In experiments on MnSi (P213), the volume is 11.82 Å³/atom (diffraction). We ran r²SCAN on MnSi (Pm-3m) (no spin) and found that its atomic volume is 10.6 A^3/atom.
When Cu(HSO$_4$)$_2$(021) (P2$_1$/c) is calculated with r²SCAN+U+rVV10 (remark: perhaps lowered by a distortion), the surface energy γ is 0.39 J/m2.
We ran r²SCAN on CsTh$_2$TeSe$_2$ (P$\bar{3}$m1) and found that its K$_0$ is 48 GPa.
We ran an optimally tuned hybrid with spin-orbit coupling on AuScO$_2$ (P6$_3$/mmc) and found that its computed energy band gap is 3.18 eV.
We ran r²SCAN+rVV10 on CaHf$_2$SnS$_6$ (C2/m) and found that its net magnetization is 0.00 μB/atom.
When Gd$_6$CmO$_{12}$ (R$\bar{3}$) is calculated with r²SCAN, the E$_{form}$ is -3.42 eV/atom.
We ran HSE on Th$_2$S$_3$F$_2$ (Ia$\bar{3}$d) and found that its computed energy band gap is 2.80 eV.
We ran r²SCAN+rVV10 on In2TeSe (P-6m2) and found that its atomic volume is 32.5 A^3/atom.
When Nb$_2$N$_3$(110) (Ia$\bar{3}$) is calculated with r²SCAN, the surface energy γ is 1.22 J/m2.
We ran r²SCAN on Ca$_2$Al$_6$O$_{11}$(110) (C2/m) and found that its ionisation energy is 5.83 eV.
When Fe$_2$OsIr (Fm$\bar{3}$m) is calculated with r²SCAN, the atomic volume is 13.2 A^3/atom.
When Ta$_2$CS$_2$ (P3m1) is calculated with HSE, the computed energy band gap is 0.00 eV.
When MgBe$_2$Te$_3$ (Cc) is calculated with r²SCAN+rVV10, the ρ is 4.58 g/cc, the energy above the convex hull of competing phases is 49 meV atom⁻¹ and the atomisation energy per atom is 3.45 eV/atom.
We ran r²SCAN+U on NiHf(BO$_3$)$_2$ (Pnn2) and found that its E$_{form}$ is -2.70 eV/atom.
We ran r²SCAN on Be$_2$GeSiN$_4$ (Pc) and found that its ρ is 4.14 g/cc, its energy above the convex hull of competing phases is 3 meV atom⁻¹ and its atomisation energy per atom is 5.49 eV/atom.
We ran r²SCAN on the (10-17) surface of CuHf2N3 (R-3m) and found that its surface energy γ is 1.62 J/m2.
When Mg$_3$Al$_4$As$_6$S$_8$Br$_2$ (P$\bar{3}$m1) is calculated with r²SCAN+rVV10, the E$_{form}$ is -1.05 eV/atom.
We ran HSE on Y3Cu3Sb4 (I-43d) and found that its computed minimum direct band gap is 0.70 eV and its computed band gap with SOC is 0.51 eV.
When the (110) surface of Mg2Ir5ZnB2 (P4/mbm) is calculated with r²SCAN, the E$_{vac}$ − E$_F$ is 4.40 eV.
When H at an interstitial site in Nd$_6$Mg$_{23}$Si (Fm$\bar{3}$m) is calculated with r²SCAN (remark: 4f moments left out), the binding energy of a single interstitial H atom is 0.46 eV, the relaxation volume of one H interstitial is 1.0 Å3 and the ΔM$_{tot}$ of the cell on adding one H atom is 0.00 Bohr magnetons.
When SrSn(010) (Cmcm) is calculated with r²SCAN, the E$_{vac}$ − E$_F$ is 2.01 eV.
When wurtzite-derived Zn$_2$SbN$_3$(100) is calculated with the study of adsorption in HSE06 (starting from r²SCAN+rVV10's structures), the E$_{ad}$ of O using HSE06 is 2.72 eV, the E$_{ad}$ of S using HSE06 is 0.39 eV and the E$_{ads}$(O) − E$_{ads}$(S) (HSE06) is 2.33 eV.
When CsWNSe2 (Pbcm) is calculated with r²SCAN+rVV10, the ρ is 5.55 g/cc, the energy above the convex hull of competing phases is 74 meV atom⁻¹ and the atomisation energy per atom is 4.68 eV/atom.
We ran r²SCAN+rVV10 on Cs$_2$Sn$_2$WN$_4$ (R$\bar{3}$) and found that its G is 14 GPa and its tensile modulus is 36 GPa.
When Cd$_{31}$RhTe$_{24}$Se$_8$ (Cmm2) is calculated with r²SCAN+rVV10, the ρ is 5.77 g/cc, the energy above the convex hull of competing phases is 40 meV atom⁻¹, the atomisation energy per atom is 2.54 eV/atom and the density of states at the Fermi level is 0.00 per eV per atom.
When LiZn2AlS4 (Pc) is calculated with r²SCAN, the K$_0$ is 63 GPa.
We ran r²SCAN+rVV10 on CaIn$_2$As$_2$ (P6$_3$/mmc) and found that its atomic volume is 26.5 A^3/atom.
When Cs$_2$Cd$_3$Te$_4$ (Ibam) is calculated with r²SCAN+rVV10 for the defects, against the other code's G0W0 band edges, the p-type doping limit above the G0W0 VBM is 0.95 eV and the E$_{CBM}$(G0W0) − E$_F$ at the n-type doping limit is 0.34 eV.
When Ba$_3$O$_2$Te (I4/mmm) is calculated with r²SCAN+rVV10, the net magnetization is 0.00 μB/atom.
We ran r²SCAN+rVV10 on Ba$_2$AsF(102) (I$\bar{4}$2d) (remark: about 0.6 eV less on a face of like energy) and found that its semilocal electron affinity χ = E$_{vac}$ − E$_C$ is 1.45 eV and its semi-local DFT ionization potential (IP) is 2.42 eV.
In experiments on Hf (P63/mmc), the volume is 22.35 Å³/atom (diffraction). When Hf (Cm) is calculated with r²SCAN, the atomic volume is 22.4 A^3/atom.
We ran r²SCAN on the (210) surface of Co8ZnAl7 (Pm-3m) and found that its surface energy γ is 2.56 J/m2.